Rb3AuSn4 (Pmmn) by HSE06 -> computed band gap 0.96 eV
LaBi2O4Cl (P21/c) by DD-r²SCANH with spin-orbit coupling -> computed band gap 3.94 eV [measured: band gap = 2.79 eV (powder, optical absorption edge)]
silicon nitride imide (Si2N3H) (Cmc21) by HSE06 -> computed band gap 6.58 eV
HgInPSe (R3m) by r²SCAN -> computed band gap 0.23 eV
aluminum selenide (Al2Se3) (Cc) by evGW0 -> computed band gap 3.72 eV [measured: band gap = 3.1 eV]
Zr5HgPb3 (P63/mcm) by r²SCAN -> computed band gap 0.00 eV
Sm3IrGe2 (Pnma) by r²SCAN (remark: 4f levels left out) -> computed band gap 0.00 eV
Ba3Ta4O12 (P-6m2) by r²SCAN -> computed band gap 0.61 eV
ε-iron monosilicide by HSE06 -> computed band gap 0.00 eV [measured: band gap = 0.06 eV (B20 cubic chiral, single crystal, electrical resistivity)]
AcTaO4 (Cmc21) by HSE06 -> computed band gap 4.81 eV
BaI2·2H2O (C2/c) by r²SCAN -> computed band gap 4.45 eV
Ag3P11 (Cm) by HSE06 -> computed band gap 1.44 eV
YAsS4 (P-1) by r²SCAN+rVV10 -> computed band gap 1.68 eV
D024 ZrPt3 (P63/mmc) by r²SCAN -> computed band gap 0.00 eV
monoclinic LiYO2 by HSE06 -> computed band gap 5.80 eV
SrMn2Sb2 (I4/mmm) by HSE06 -> computed band gap 0.66 eV
Tl3FeO6 (R-3) by HSE06 -> computed band gap 1.05 eV
gamma-copper molybdate by r²SCAN+U -> computed band gap 2.07 eV
BiAlS2 (P2/c) by HSE06 -> computed band gap 0.00 eV
Au3AsSe4 (Pmn21) by r²SCAN -> computed band gap 0.00 eV
Na4Mg(SCN)6 (P-31c) by HSE06 -> computed band gap 5.41 eV
lithium cyanamide (Li2CN2) (I4/mmm) by HSE06 -> computed band gap 4.92 eV
stibioclaudetite (SbAsO3) (P21/c) by r²SCAN+rVV10 -> computed band gap 3.78 eV
CaMnSi2O6 (C2/c) by HSE06 -> computed band gap 4.67 eV
NdCI (C2/m) by HSE06 (remark: 4f levels left out) -> computed band gap 0.00 eV
methane (CH4) (I-43m) by r²SCAN+D4 -> computed band gap 8.49 eV
Cs3OI (P63/mmc) by HSE06 -> computed band gap 2.94 eV
K2CuVS4 (Fddd) by r²SCAN -> computed band gap 1.44 eV
Ba3Ti2O7 (I4/mmm) by DD-r²SCANH with spin-orbit coupling -> computed band gap 3.90 eV
Ag6MnF12 (R-3) by r²SCAN -> computed band gap 0.00 eV
cubic barium stannate (Pm-3m) by an optimally tuned hybrid with spin-orbit coupling -> computed band gap 3.10 eV [measured: band gap = 3.0 eV (cubic perovskite, indirect, approximate)]
K2Ta3Cl9 (C2/m) by GW (G₀W₀@HSE06) -> computed band gap 3.04 eV